Computed values

ZrVS4 in P-6m2, hexagonal, S-site Cl (Cl_S) (next to 3 Zr), doped at 1 in 16, biaxially strained by +1% in the (0001) plane by LDA => density of states within about 0.4 eV of the Fermi energy 0.610 states/eV per atom, near-E_F spin polarization -8.26 %, total spin magnetic moment of the cell 1.826 μ_B, largest local spin magnetic moment μ_spin 0.550 μ_B
ZrTiO4 in Pc, monoclinic, neutral Zr vacancy (V_Zr), 24 atoms/cell by LDA => calculated maximum bandgap in the neighbourhood of the Fermi energy 2.692 eV, calculated highest occupied to lowest unoccupied eigenvalue gap 0.000 eV; vs measured: undoped ZrTiO4 (alloy, Pbcn): band gap 3.65 eV (diffuse reflectance at room temperature)
fcc Au, (0 0 1) surface plane, 10.4 Å thick film by r2SCAN => workfunction 5.06 eV; vs measured: work function 5.47 eV (fcc, single crystal, (001) face)
Zr2NbCN2 in Imm2, orthorhombic, N-site Cl (Cl_N) (site 2 of 2), substitution level 1/10 by r2SCAN => density of states within about 0.4 eV of the Fermi energy 0.344 states/eV per atom
GeSe2, Ge-site Al (Al_Ge) in a sheet, 25% Al doping by LDA => workfunction 5.04 eV
α-GeSe, 2D sheet, 2 monolayers by PBE0@PBE => calculated energy gap 1.93 eV; vs measured: GeSe (Pnma): band gap 1.26 eV (nanostructure, 4 layers, diffuse reflectance)
InGaS2, neutral In vacancy (V_In) in a sheet, 36 atoms/cell by PBEsol (remark: doubtful) => ionization energy 6.30 eV
PdNiGe2 in Pmn21, orthorhombic, (1 0 0) surface plane, 7.0 Å thick film by MACE-MPA-0 (machine-learned potential) => γ_surf 1.15 J/m2
fluorite CdF2 in Fm-3m, cubic, (1 1 0) surface plane, 15.2 Å thick film by PBEsol => ionization energy 7.37 eV; vs measured: CdF2 (Fm-3m): ionisation energy 11.7 eV (photoemission threshold, UPS)
MgZn3S4 in P3m1, trigonal, (11-20) surface plane, 5.7 Å thick film by PET-MAD-S 1.6 (machine-learned potential) => γ_surf 0.55 J/m2
Ga3Al3As3Bi2Sb in Cm, monoclinic by PBE => lattice parameter a 7.391 angstrom, unit cell dimension b 12.81 angstrom, c lattice constant 7.440 angstrom, density ρ 5.270 g/cm^3, mean nearest-neighbour distance 2.564 angstrom, lattice angle β of the conventional cell 109.3 degrees
Cd3Zn2Se4Te in Cm, (010) surface, 6.5 Å film by SCAN => E_vac − E_CBM 3.97 eV
scacchite (MnCl2), 2D sheet, 3 monolayers by HSEsol (remark: not the ground state) => ionization energy 7.77 eV
YScInN3, film with its surfaces parallel to the (010) planes, thickness ≈ 7 Å, indices referred to the ordered cell by HSE06 => calculated lowest direct bandgap 2.496 eV
In3PAs2 in P3m1, trigonal, (11-20) surface plane, 8.5 Å thick film by r2SCAN (remark: doubtful: it includes the strain energy of another functional's geometry) => γ_surf 0.59 J/m2
Rb8SnGeS8 in F-43m by PBEsol => calculated energy gap 2.04 eV
Co3Ni2Si10 in C2/m, monoclinic, (0 0 1) surface plane, 8.1 Å thick film by PBE => workfunction 4.85 eV
W2MoS6 in Cm, monoclinic, 2D sheet, 2 monolayers by HSE06@PBE => calculated lowest direct bandgap 2.257 eV
SnCuO2, Ga substituting for Cu in a sheet, 11.1% Ga by BLYP (remark: doubtful) => workfunction 4.66 eV
Cs2SnF6 in P-3m1 by r2SCAN (remark: doubtful: it includes the strain energy of another functional's geometry) => formation energy from the elements -3.01 eV per atom
ZrTiS2Se2 in P-3m1, trigonal, neutral Ti vacancy (V_Ti), 24-atom supercell, elemental reference states by LDA (remark: doubtful: it includes the strain energy of another functional's geometry) => defect formation energy 7.16 eV
NiO in R-3m, rhombohedral, Ni-site Fe (Fe_Ni), substitution level 1/14 by PBEsol => lattice parameter a 2.924 angstrom, c lattice constant 7.140 angstrom, avg. dopant–NN distance (6 neighbors) 2.077 angstrom, volume change per atom 0.748 %
rock-salt CaTe in Fm-3m, cubic by LDA => formation energy from the elements -1.71 eV per atom; vs measured: formation enthalpy -63 kcal/mol
PbSiGe2 in R3m by PBE => density of states within about 0.2 eV of the Fermi energy 0.151 states/eV per atom, mean magnitude of the group velocity on the Fermi surface 6.003 10⁵ m/s
HfW2CrN2 in P4mm, tetragonal by PBEsol (remark: doubtful: it includes the strain energy of another functional's geometry) => formation energy from the elements -0.85 eV per atom
L10 NiFe in P4/mmm, (101) surface, 6.2 Å film by PBE => γ_surf 2.12 J/m2
In4SbP3 in P-43m, cubic by PET-OMAD-S (machine-learned potential) => formation energy from the elements -0.13 eV per atom
zinc-blende AlAs in F-43m, (110) surface, 6.0 Å film by r2SCAN => mean nearest-neighbour distance 2.438 angstrom, vertical distance between the film's topmost and bottommost nuclei 4.440 angstrom, minimum nearest-neighbour distance 2.421 angstrom
RhCu3Al8 in C2, monoclinic, neutral Cu vacancy (V_Cu) (next to 8 Al and 2 Cu), 36 atoms/cell by LDA => density of states within about 0.4 eV of the Fermi energy 0.386 states/eV per atom
NiCu3 in R-3m, (11-20) surface, 3.7 Å film by PBEsol => workfunction 4.57 eV
GaInN2 in P3m1, trigonal, neutral N vacancy (V_N) (next to 3 Ga and 1 In), 36-atom supercell, elemental reference states by SevenNet-l3i5 (machine-learned potential) => defect formation energy 2.93 eV
ScInAl2N4 in P2/m, neutral N vacancy (next to 3 Al, 2 In and 1 Sc), 32-atom cell by PBE (remark: doubtful) => total spin magnetic moment of the cell 0.151 μ_B, largest local spin magnetic moment μ_spin 0.024 μ_B